Relaxed structures from a DFT study of interstitial Ar in AlF3 (R-3c)

They can include metastable forms and reference structures, such as a clean host or a free molecule. Learned potentials proposed many of the starting structures, and made any amorphous part.

A periodic cell (Al16ArF48, charge +2), relaxed in DD-RSH-CAM:
65
Lattice="-4.884 -8.4593 0 -9.768 0 0 -4.884 -2.8198 -8.323" pbc="T T T"
Al -9.759 -11.215 -8.287
Al -12.193 -7.049 -8.282
Al -9.835 -2.833 -8.281
F -11.101 -8.065 -7.369
F -9.364 -9.865 -7.31
F -14.372 -9.848 -7.315
F -15.985 -7.949 -7.295
F -8.668 -7.502 -7.271
F -11.843 -5.61 -7.322
F -7.034 -5.594 -7.347
F -13.578 -3.779 -7.293
F -11.188 -3.171 -7.275
F -6.263 -3.193 -7.265
F -13.537 -7.478 -7.238
F -8.761 -3.778 -7.219
Al -14.649 -8.455 -6.258
Al -9.747 -8.523 -6.305
Al -12.159 -4.188 -6.298
Al -7.335 -4.215 -6.305
F -10.858 -9.47 -5.304
F -10.19 -7.17 -5.295
F -8.42 -5.303 -5.263
F -13.123 -5.22 -5.286
F -5.915 -4.728 -5.284
F -15.747 -9.365 -5.201
F -13.313 -8.94 -5.204
F -8.425 -8.914 -5.171
F -14.898 -7.026 -5.178
F -10.771 -4.684 -5.234
F -12.468 -2.845 -5.171
F -7.621 -2.842 -5.194
Al -9.821 -5.856 -4.344
Al -14.452 -5.561 -4.333
Al -17.084 -9.865 -4.174
Al -12.185 -9.824 -4.205
F -11.967 -8.387 -3.198
F -11.117 -6.071 -3.18
F -4.66 -4.21 -3.199
F -7.025 -8.433 -3.084
F -8.723 -6.651 -3.132
F -13.597 -6.507 -3.132
F -6.243 -6.198 -3.147
F -9.572 -4.281 -3.11
Ar -7.388 -4.334 -3.132
F -11.046 -2.339 -3.133
F -6.14 -2.177 -3.133
F -8.642 -1.911 -3.065
F -3.722 -1.867 -3.064
Al -12.212 -7.038 -2.09
Al -4.859 -2.774 -2.059
Al -7.489 -7.204 -1.919
Al -9.801 -2.607 -1.931
F -13.325 -7.988 -1.092
F -10.835 -7.522 -1.091
F -12.448 -5.629 -1.064
F -5.978 -3.791 -1.071
F -10.848 -3.724 -1.086
F -3.53 -3.309 -1.057
F -8.442 -8.181 -0.97
F -5.999 -7.441 -1.028
F -7.71 -5.714 -1
F -8.465 -3.256 -0.978
F -5.218 -1.449 -0.959
F -10.169 -1.286 -0.978
Al -2.441 -4.225 -0.006

A periodic cell (Al16ArF48, charge +1, net moment 1 μB), relaxed in DD-RSH-CAM with forces of up to 0.20 eV/Å left:
65
Lattice="-4.884 -8.4593 0 -9.768 0 0 -4.884 -2.8198 -8.323" pbc="T T T"
Al -17.064 -7.092 -8.293
Al -12.221 -7.047 -8.29
F -13.635 -7.528 -7.363
F -14.379 -9.896 -7.264
F -9.513 -9.882 -7.268
F -16.074 -8.1 -7.292
F -11.161 -8.005 -7.254
F -8.709 -7.53 -7.323
F -11.957 -5.652 -7.269
F -13.574 -3.769 -7.292
F -8.681 -3.798 -7.331
F -11.131 -3.308 -7.32
F -6.245 -3.311 -7.319
F -7.03 -5.701 -7.225
Al -14.705 -8.455 -6.293
Al -9.769 -8.461 -6.257
Al -12.213 -4.222 -6.261
Al -7.32 -4.238 -6.296
F -13.318 -8.783 -5.275
F -14.957 -7.019 -5.3
F -7.601 -2.724 -5.313
F -15.72 -9.395 -5.177
F -10.866 -9.376 -5.171
F -8.418 -8.935 -5.215
F -10.013 -7.049 -5.224
F -13.276 -5.161 -5.198
F -8.432 -5.106 -5.207
F -10.861 -4.703 -5.235
F -5.933 -4.684 -5.234
F -12.479 -2.812 -5.225
Al -12.339 -9.742 -4.297
Al -14.607 -5.686 -4.204
Al -9.81 -5.648 -4.19
Al -2.453 -1.416 -4.182
F -13.53 -6.627 -3.175
F -6.151 -6.275 -3.159
F -11.124 -6.19 -3.158
F -8.72 -1.887 -3.201
F -3.846 -1.923 -3.155
F -11.954 -8.521 -3.109
F -7.127 -8.497 -3.107
F -8.634 -6.492 -3.13
F -4.601 -4.265 -3.063
F -9.687 -4.233 -3.106
Ar -7.219 -4.042 -3.132
F -11.186 -2.34 -3.086
F -6.219 -2.31 -3.13
Al -12.211 -7.062 -2.081
Al -7.313 -7.09 -2.073
Al -9.832 -2.804 -2.059
Al -4.71 -2.867 -1.967
F -10.853 -7.528 -1.051
F -12.485 -5.622 -1.085
F -7.531 -5.626 -1.055
F -10.04 -1.389 -1.065
F -5.129 -1.409 -1.091
F -13.289 -7.984 -1.037
F -8.423 -7.967 -1.038
F -5.968 -7.528 -1.031
F -10.81 -3.774 -0.963
F -5.885 -3.715 -0.951
F -8.417 -3.25 -1.03
F -3.389 -3.236 -0.99
Al -14.645 -8.457 -0.002
Al -9.771 -8.461 -0.006

A periodic cell (Al16ArF48), relaxed in DD-RSH-CAM with forces of up to 0.13 eV/Å left:
65
Lattice="-4.884 -8.4593 0 -9.768 0 0 -4.884 -2.8198 -8.323" pbc="T T T"
Al -12.21 -7.049 -8.313
F -14.377 -9.868 -7.294
F -9.48 -9.871 -7.291
F -16.02 -8.004 -7.291
F -11.117 -7.98 -7.289
F -13.565 -7.532 -7.291
F -8.688 -7.516 -7.297
F -11.952 -5.637 -7.289
F -7.074 -5.643 -7.296
F -13.567 -3.764 -7.297
F -8.676 -3.742 -7.297
F -11.132 -3.276 -7.291
F -6.229 -3.305 -7.296
Al -14.655 -8.465 -6.261
Al -9.762 -8.459 -6.261
Al -12.214 -4.224 -6.261
Al -7.326 -4.23 -6.273
F -8.473 -5.16 -5.273
F -5.947 -4.757 -5.273
F -7.559 -2.771 -5.273
F -15.737 -9.393 -5.21
F -10.865 -9.372 -5.245
F -13.306 -8.924 -5.213
F -8.414 -8.931 -5.212
F -14.892 -7.051 -5.248
F -10.038 -7.061 -5.212
F -13.287 -5.16 -5.213
F -10.873 -4.726 -5.246
F -12.476 -2.82 -5.214
Al -17.094 -9.869 -4.18
Al -12.204 -9.832 -4.185
Al -14.624 -5.662 -4.185
Al -9.803 -5.653 -4.185
F -7.104 -8.488 -3.114
F -11.993 -8.432 -3.147
F -8.671 -6.563 -3.135
F -13.515 -6.546 -3.149
F -6.098 -6.355 -3.129
F -11.121 -6.17 -3.146
F -9.781 -4.232 -3.129
Ar -7.326 -4.232 -3.132
F -4.633 -4.228 -3.134
F -11.127 -2.296 -3.116
F -6.102 -2.102 -3.127
F -8.676 -1.898 -3.135
F -3.753 -1.908 -3.118
Al -7.321 -7.086 -2.078
Al -12.211 -7.049 -2.084
Al -9.803 -2.806 -2.078
Al -4.855 -2.796 -2.078
F -13.304 -7.981 -1.053
F -8.426 -7.993 -1.055
F -10.858 -7.53 -1.051
F -12.472 -5.636 -1.053
F -3.515 -3.298 -1.056
F -10.038 -1.394 -1.056
F -5.988 -7.546 -1.01
F -7.564 -5.687 -0.991
F -10.868 -3.732 -1.01
F -5.944 -3.707 -0.99
F -8.47 -3.294 -0.991
F -5.122 -1.41 -1.012
Al -9.771 -8.453 -0.002
Al -2.446 -4.235 -0.002
Al -9.762 -0.001 -0.003

A periodic cell (Al16ArF48, charge +1, atomic moments summing to 1 μB), relaxed in r2SCAN:
65
Lattice="-4.884 -8.4593 0 -9.768 0 0 -4.884 -2.8198 -8.323" pbc="T T T"
Al -12.204 -7.05 -8.275
Al -7.328 -7.063 -8.3
Al -9.799 -2.815 -8.278
Al -4.871 -2.813 -8.293
F -14.218 -9.863 -7.281
F -9.329 -9.864 -7.277
F -16.1 -8.137 -7.267
F -11.198 -8.112 -7.258
F -13.652 -7.386 -7.281
F -8.769 -7.374 -7.274
F -11.798 -5.607 -7.311
F -6.915 -5.64 -7.285
F -13.656 -3.896 -7.262
F -11.24 -3.097 -7.275
F -6.319 -3.148 -7.269
F -8.782 -3.867 -7.233
Al -14.666 -8.469 -6.252
Al -12.201 -4.2 -6.264
Al -7.327 -4.236 -6.27
Al -9.757 -8.462 -6.244
F -10.773 -4.581 -5.264
F -5.847 -4.636 -5.262
F -15.658 -9.532 -5.188
F -10.779 -9.521 -5.215
F -13.233 -8.788 -5.213
F -8.334 -8.788 -5.194
F -15.043 -7.053 -5.212
F -10.209 -7.079 -5.184
F -13.134 -5.32 -5.216
F -8.378 -5.309 -5.229
F -12.643 -2.831 -5.181
F -7.689 -2.818 -5.174
Al -7.335 -9.868 -4.177
Al -12.213 -9.79 -4.175
Al -9.836 -5.666 -4.193
Al -14.53 -5.649 -4.235
F -9.612 -4.193 -3.159
F -6.934 -8.468 -3.1
F -11.82 -8.396 -3.142
F -13.626 -6.693 -3.119
F -8.739 -6.647 -3.082
F -6.193 -6.203 -3.115
F -11.231 -5.985 -3.124
Ar -7.242 -4.349 -3.107
F -4.523 -4.216 -3.139
F -11.245 -2.422 -3.075
F -6.217 -2.229 -3.058
F -8.735 -1.795 -3.111
F -3.862 -1.722 -3.099
Al -7.381 -7.159 -1.986
Al -12.21 -7.042 -2.045
Al -9.837 -2.783 -2.047
Al -4.825 -2.778 -2.025
F -8.363 -8.202 -1.003
F -13.22 -8.125 -1.031
F -10.765 -7.388 -1.04
F -5.907 -7.418 -1.012
F -7.711 -5.708 -0.966
F -12.643 -5.637 -1.027
F -10.782 -3.888 -1
F -5.861 -3.858 -0.989
F -8.364 -3.207 -1.048
F -3.413 -3.157 -1.038
F -10.19 -1.397 -1.008
F -5.296 -1.421 -0.959
